Computed values

Formula & Space group & Method & Atomic volume [Å³/atom] & experimental value \\
\hline
Hg1 Se3 Zn2 & Imm2, #44 & r²SCAN+rVV10 & 24.4 & - \\
Cu6 Lu1 O22 Ta7 & R$\bar{3}$, #148 & r²SCAN+U & 11.9 & - \\
epsilon1-Cu$_{3}$Ge & Pmmn, #59 & DFT (PBEsol) & 12.2 & - \\
Ag1 S2 Sc1 & R$\bar{3}$m, #166 & r2SCAN meta-GGA & 19.4 & - \\
Cd1 Ge2 Se1 & Pmn2$_{1}$, #31 & HSE06 hybrid DFT & 25.9 & - \\
B2 Fe2 W1 & P4$_{2}$/mnm, #136 & r2SCAN meta-GGA & 9.8 & - \\
Cu1 Ga1 Ge4 Ni4 Ti5 & R3m, #160 & HSE06 hybrid DFT & 14.9 & - \\
BaCeAs2 & R-3m & r²SCAN+rVV10 & 30.7 & - \\
C1 F2 Y2 & P6$_{3}$mc, #186 & r2SCAN meta-GGA & 14.8 & - \\
Mo1 O3 & P2$_{1}$/c, #14 & HSE06 hybrid DFT & 12.8 & Mo1 O3 (Pnma): volume 12.69 Å³/atom (diffraction) \\
Co1 Mn2 N3 & P$\bar{3}$m1, #164 & r2SCAN meta-GGA & 8.7 & - \\
Gd5Y3O12 & I212121 & r2SCAN meta-GGA & 15.4 & - \\